Q: What does PBE give for trigonal MgCaP2S6 (P312, #149)?
A: The density is 1.97 g cm⁻³, the signed distance to the hull of all other phases (positive above) is 23 meV atom⁻¹ and the cohesive energy per atom is 3.77 eV per atom.

Task: estimate the r²SCAN+rVV10 result for monoclinic BiPbCsBr6 (P21, #4).
Answer: density 5.35 g cm⁻³, signed distance to the hull of all other phases (positive above) 17 meV atom⁻¹ and cohesive energy per atom 2.90 eV per atom

Q: What does DD-RSH-CAM with spin-orbit coupling give for tetragonal Tl2SeCl4 (P4/mmm, #123)?
A: The computed DD-RSH-CAM minimum direct gap minus fundamental gap is 0.09 eV.

Task: estimate the r²SCAN+U+rVV10 result for monoclinic Cr2GeO6 (P21, #4).
Answer: formation energy from the elements -2.02 eV per atom

Q: What does r²SCAN+D4 give for monoclinic NO2 (P21/c, #14)?
A: The formation energy from the elements is -0.21 eV per atom.

Task: estimate the the RPA on the volume (on PBEsol's orbitals) result for cubic Cs3SbO4 (P-43m, #215).
Answer: RPA atomic volume 27.63 A^3/atom

Task: estimate the PBE result for SrCu4Sn2 (I4/mcm).
Answer: density 7.20 g cm⁻³, signed distance to the hull of all other phases (positive above) 30 meV atom⁻¹, cohesive energy per atom 3.37 eV per atom and Fermi-level density of states 0.31 per eV per atom

Task: estimate the r²SCAN result for tetragonal TlCd2Zr (P4/mmm, #123).
Answer: volume 21.7 A^3/atom

Task: estimate the r²SCAN+rVV10 result for trigonal Hg2MoP2S2 (P3m1, #156).
Answer: density 7.06 g cm⁻³ and signed distance to the hull of all other phases (positive above) 29 meV atom⁻¹

Task: estimate the r²SCAN result for cubic CoTa2 (Fd-3m, #227).
Answer: formation energy from the elements 0.01 eV per atom

Q: What does r²SCAN+rVV10 give for rhombohedral Ba2Ag2Se3 (R-3m, #166)?
A: The net spin moment is 0.00 Bohr magnetons per atom.

Task: estimate the RPBE result for tetragonal SnRu2Pa2 (P4/mbm, #127) (compare: mixture).
Answer: RPBE equilibrium volume 21.24 A^3/atom and formation energy computed using the RPBE functional -0.585 eV per atom

Q: What does r²SCAN give for orthorhombic Sn5Rh3La2 (Ibam, #72)?
A: The largest atomic magnetic moment is 0.24 μB, the saturation magnetic polarisation J_s is 0.00 T, the magnitude of the spin polarisation P at the Fermi energy is 0.0 % and the energy gain of the FM state over the most stable alternative spin configuration is -1 meV per magnetic atom.

Task: estimate the r²SCAN+rVV10 result for monoclinic Mo2SnPbS6 (Pc, #7).
Answer: bulk modulus B 45 GPa

Task: estimate the r²SCAN result for rhombohedral U3B2N2 (R-3m, #166).
Answer: net spin moment 0.00 Bohr magnetons per atom

Task: estimate the HSE06 result for tetragonal CsBF4 (P4/nbm, #125).
Answer: volume 18.7 A^3/atom
As measured, CsBF4 (Pnma) has a volume of 18.12 Å³/atom (diffraction).

Task: estimate the HSE06+D3 result for rhombohedral Mg2SrBr6 (R-3, #148).
Answer: volume 28.6 A^3/atom

Q: What does r²SCAN+U give for tetragonal Fe2O5P (I41md, #109)?
A: The computed minimum direct band gap is 0.53 eV.

Q: What does r²SCAN+U give for monoclinic MnNaF4 (C2/c, #15)?
A: The largest atomic magnetic moment is 3.23 μB, the saturation magnetic polarisation J_s is 0.00 T and the energy gain of the FM state over the most stable alternative spin configuration is -3 meV per magnetic atom.
Experiment gives MnNaF4 (P21/c) an ordered moment of 3.52 μB (for Mn, neutron diffraction).

Task: estimate the r²SCAN result for trigonal Li3Br2Cl (P-3m1, #164).
Answer: formation energy from the elements -1.84 eV per atom

Q: What does r²SCAN give for monoclinic Cr7In2Fe2S16 (Pm, #6)?
A: The computed minimum direct band gap is 0.30 eV.

Q: What does r²SCAN+rVV10 give for Sr2NiO3Cl (P4/nmm)?
A: The density is 5.02 g cm⁻³, the signed distance to the hull of all other phases (positive above) is 5 meV atom⁻¹, the cohesive energy per atom is 5.08 eV per atom and the Fermi-level density of states is 0.17 per eV per atom.

Task: estimate the r²SCAN result for hexagonal NbKO3 (P63/mmc, #194).
Answer: computed minimum direct band gap 2.17 eV

Q: What does PBE give for Ni8Zn2Al3Si3 (R3)?
A: The net spin moment is 0.00 Bohr magnetons per atom.